DFT results

Q: What does GFN1-xTB (tight binding) give for a sheet of ordered MoS1.5Se0.5?
A: The calculated bandgap energy is 1.26 eV.

Task: estimate the PBE result for ordered AlP0.5As0.5 (R3m, No. 160).
Answer: orientationally averaged effective hole mass (harmonic average) 0.278 m_e, G_VRH 43.33 GPa, Young's modulus (Voigt–Reuss–Hill average) 108.9 GPa, elastic modulus C11 140.3 GPa and elastic modulus C12 46.05 GPa

Q: What does PBE give for KNbH3 (Pm-3m) (-2% biaxial strain in the (111) plane)?
A: The a-axis lattice constant is 3.946 Å, the crystal density is 3.653 g/cm3, the average nearest-neighbour interatomic distance is 2.130 Å, the minimum first-shell coordination distance d_min of H is 1.973 Å, the largest H–ligand distance in the first coordination shell is 1.973 Å and the perpendicular strain ε⊥ along the (111) normal is 1.093 %.

Task: estimate the GFN1-xTB (tight binding) result for WMoSSe3 (P3m1, No. 156) (-1.5% (0001) biaxial strain).
Answer: atomic volume 18.3 Å^3/atom

Q: What does MACE-MPA-0 (machine-learned potential) give for sinoite (disilicon dinitride oxide)?
A: The atomic volume is 12.2 Å^3/atom.
Experimentally, it has a volume of 11.70 Å³/atom (diffraction).

Q: What does PBE give for SnC3 (P-4m2, No. 115) (-0.8% [001] uniaxial strain)?
A: The a-axis lattice constant is 2.989 Å, the c is 4.628 Å, the crystal density is 6.216 g/cm3, the average nearest-neighbour interatomic distance is 1.807 Å, the minimum first-shell coordination distance d_min of Sn is 2.111 Å and the largest Sn–ligand distance in the first coordination shell is 2.111 Å.

Q: What does rev-vdW-DF2 give for PbGe2SnTe5 (P3m1) (+2% biaxial strain in the (0001) plane)?
A: The density of states N(E) averaged over approximately EF ± 0.2 eV is 0.511 states/eV per atom, the E_strain is 3.849 meV/atom and the mean in-plane stress σ∥ (positive = tensile) is 0.975 GPa.

Task: estimate the MACE-MPA-0 (machine-learned potential) result for ordered Sc0.5In0.5N (R-3m, No. 166) (-1.5% [0001] uniaxial strain) (remark: without LO-TO splitting).
Answer: highest phonon wavenumber at q = 0 (without LO–TO splitting) 500 1/cm

Task: estimate the PET-OMat-S (machine-learned potential) result for TaNi3 (Pmmn, No. 59) (-1.2% [010] uniaxial strain).
Answer: atomic volume 12.2 Å^3/atom
In the lab, unstrained TaNi3 (Pmmn) shows a volume of 12.34 Å³/atom (diffraction).

Q: What does MACE-MPA-0 (machine-learned potential) give for KLaSn2O6 (I-42m) (-2.25% biaxial strain in the (001) plane)?
A: The E_strain is 11.19 meV/atom and the mean in-plane stress σ∥ (positive = tensile) is -6.094 GPa.

Task: estimate the PBEsol result for IrCoNi2Si4 (Pm, No. 6) (-3% (001) biaxial strain).
Answer: largest Si–ligand distance in the first coordination shell 2.599 Å and perpendicular strain ε⊥ along the (001) normal 3.024 %

Task: estimate the HSE06 result for BeZnS2 (P3m1, No. 156).
Answer: calculated bandgap energy 4.19 eV